We ran GGA-PBEsol on AgIn2Sn (space group Cm) and found that its frequency of the lowest Γ-point optical mode (negative values denote imaginary frequencies) is 21.45 cm⁻¹. When AgGeSe4Tl (space group I-4) is calculated with HSE06, the computed E_gap is 1.1 eV. We ran CAM-B3LYP on Zn2TiO4 (space group P-3m1) (remark: without LO-TO splitting) and found that its highest-frequency Γ mode without LO–TO splitting is 795 cm⁻¹. Measurements on Zn2TiO4 (alloy, Fd-3m) find a highest zone-centre phonon of 721 cm⁻¹ (295 K, polarized Raman). We ran GGA-PBEsol on C2InMn2 (space group Cmmm) (remark: not the ground state) and found that its E_form is 0.6 eV/atom. We ran GGA-PBEsol on CCoCuLa2 (space group P4/mmm) and found that its ρ0λ within the basal plane is 19.24 10⁻¹⁶ Ω m², its product of resistivity and electron mean free path along the c direction is 12.16 10⁻¹⁶ Ω m², its Hill-averaged Poisson ratio is 0.316, its vL (polycrystal) is 4.650 km/s, its shear sound speed (polycrystalline) is 2.414 km/s and its elastic-constant Debye temperature TD is 298.3 K. We ran GGA-PBEsol on AsCa2K2Sb (space group P4mm) and found that its bulk modulus is 21 GPa. When In2NTe (space group P4/mmm) is calculated with WC, the computed E_gap is 0.0 eV. When ordered ZnS0.8Se0.2 (space group Imm2) is calculated with GGA-PBEsol, the reciprocal of the direction-averaged inverse hole effective mass is 0.362 m_e, the Voigt–Reuss–Hill shear modulus is 33.44 GPa, the Young's modulus (Voigt–Reuss–Hill average) is 87.46 GPa, the Hill-averaged Poisson ratio is 0.308 and the vL (polycrystal) is 5.185 km/s. We ran GGA-PBEsol on Li2YLuSeS3 (space group Pm) and found that its frequency of the lowest Γ-point optical mode (negative values denote imaginary frequencies) is 68.02 cm⁻¹, its relative permittivity εr (electronic contribution, averaged over directions) is 6.500 and its long-wavelength refractive index n∞ averaged over polarisation directions is 2.549. We ran r²SCAN on YRh2Zn3 (space group P6/mmm) and found that its E_form is -0.6 eV/atom. We ran MS-B86bl on Mn3ZnC (space group Pm-3m) (+1.2% biaxial strain in the (110) plane) and found that its cell volume per atom is 13 Å³ per atom. When Cu3Au-type CdPt3 is calculated with rev-vdW-DF2 (remark: doubtful: differences from other cells or methods may come from unequal k-meshes, smearings or other settings; without LO-TO splitting), the highest-frequency Γ mode without LO–TO splitting is 190 cm⁻¹. When CaNaS2Tl (space group C2/m) is calculated with r²SCAN (remark: without LO-TO splitting), the highest-frequency Γ mode without LO–TO splitting is 239 cm⁻¹. We ran GGA-PBEsol on V2InN (space group P63/mmc) and found that its E_form is -0.7 eV/atom. When AlGaS6Zn3 (space group R3m) is calculated with PET-OMAD-S+D3(BJ) (machine-learned potential), the cell volume per atom is 18 Å³ per atom. We ran HSE06 on CuSiZn2 (space group Pmm2) (on the lattice of CuZn2Al) and found that its density of states within about 0.2 eV of the Fermi energy is 0.303 states/eV per atom. When Cd3Mg2S3Te2 (space group R3m) (+1.6% uniaxial strain along [11-20]) is calculated with HSE06, the cell volume per atom is 28 Å³ per atom. We ran r²SCAN on Sr2Ta2O7 (space group Cmcm) (+1.12% shear strain between [100] and [001]) and found that its relative permittivity εr (electronic contribution, averaged over directions) is 4.123 and its long-wavelength refractive index n∞ averaged over polarisation directions is 2.031. When CaRhSi (space group P4/nmm) is calculated with r²SCAN, the ρ(300 K) is 19 uOhm cm. We ran r²SCAN on Rb2Ga2Br5Cl (space group P1) and found that its cell volume per atom is 36 Å³ per atom. When MoPt2-type Pt2W (at 8 GPa) is calculated with EAM (force field), the cell volume per atom is 15 Å³ per atom. When Cl6RbSbSr (space group P312) (on the lattice of RbCaSbCl6) is calculated with PET-OMAD-S+D3(BJ) (machine-learned potential) (remark: doubtful: it relaxed to a cell whose proportions differ from the given one's by over 8%), the frequency of the lowest Γ-point optical mode (negative values denote imaginary frequencies) is -36.32 cm⁻¹. When Al7Ti (space group Fm-3m) is calculated with GGA-PBEsol (remark: without LO-TO splitting), the highest-frequency Γ mode without LO–TO splitting is 341 cm⁻¹. When ordered Mg0.6Cd0.4O (space group Immm) is calculated with r²SCAN, the E_form is -2.3 eV/atom.